Simulation summary

In the lab, Br1 Re3 Se4 (P21/c) shows a volume of 24.55 Å³/atom (diffraction). With r2SCAN, we obtain for Br1 Re3 Se4 (P2_1/c) a volume of 26 Å³ per atom. Calculations on K3 S3 Sc1 (C2/m) with r2SCAN+rVV10 yield a volume of 30 Å³ per atom. With r2SCAN, we obtain for In1 La12 Ni5 (Immm) a volume of 29 Å³ per atom. When Dy4 O7 S3 Si2 (I41/amd) is measured, the volume is 14.56 Å³/atom (diffraction). Calculations on Dy4 O7 S3 Si2 (I4_1/amd) with r2SCAN yield a volume of 14 Å³ per atom.